First-principles data

rhombohedral RbLi₂AsCl₆ (space group #148) | GGA-PBEsol | volume per atom: 26.7 Å3/atom
tetragonal Ba₂YO₃F (space group #129) | r²SCAN | volume per atom: 18.6 Å3/atom
tetragonal ZnAl₃ (space group #123) | r²SCAN | volume per atom: 15.6 Å3/atom
orthorhombic V₆CrOs₅ (space group #71) | HSE | volume per atom: 13.1 Å3/atom
LiO (space group P-6m2) | PET-MAD-S 1.6 (machine-learned potential) | volume per atom: 8.1 Å3/atom [measured: LiO (P63/mmc): volume 8.47 Å³/atom (diffraction)]
monoclinic ZnCdV₂O₇ (space group #5) | PET-OMAD-S (machine-learned potential) | volume per atom: 12.9 Å3/atom
orthorhombic Nb₂MoWSe₈ (space group #25) | rVV10 | volume per atom: 22.1 Å3/atom
V5Sn (space group Cmmm) | MACE-MPA-0 (machine-learned potential) | volume per atom: 14.7 Å3/atom